Calculated properties

According to r²SCAN, BiSbZn in P41212 has a volume of 33.2 Å³/atom. Experimentally, Li4MoO5 (P-1) has a volume of 8.91 Å³/atom (diffraction). According to r2SCAN+U, Li4MoO5 in C2/c has a volume of 10.1 Å³/atom. According to rev-vdW-DF2, CaMgP2Se6 in R3 has a volume of 25.3 Å³/atom. Experimentally, Al5Co2 (P63/mmc) has a volume of 13.67 Å³/atom (diffraction). At the r²SCAN level, Al5Co2 in P63/mmc shows a volume of 13.5 Å³/atom. According to HSEsol, Al4Be6C11N4Si8 in P3m1 has a volume of 9.2 Å³/atom. At the HSE06 level, Cs2Hg2Sb4SnZn in C222 shows a volume of 39.2 Å³/atom. In the lab, Ge2Pt3 (Pnma) shows a volume of 15.83 Å³/atom (diffraction). According to PBEsol, Ge2Pt3 in C2/m has a volume of 16.6 Å³/atom. According to r²SCAN, FLa3N4Ti in I4/mcm has a volume of 15.2 Å³/atom. According to r2SCAN+U, CuO5Pd4 in Ama2 has a volume of 12.2 Å³/atom. At the r²SCAN level, GeMgY in P-62m shows a volume of 22.1 Å³/atom. At the r2SCAN+rVV10 level, Ga2SnTe4 in P4/n shows a volume of 31.3 Å³/atom. At the r2SCAN+rVV10 level, Bi3SbTe6 in P21/m shows a volume of 35.6 Å³/atom. According to r²SCAN, LiO2V in I41/amd has a volume of 8.5 Å³/atom. At the r2SCAN+U level, perovskite lutetium chromite shows a volume of 10.6 Å³/atom. At the r²SCAN level, MgO6Sr2Te in R-3m shows a volume of 13.0 Å³/atom. At the r2SCAN+rVV10 level, rhombohedral perovskite mercury titanate in R-3c shows a volume of 11.3 Å³/atom.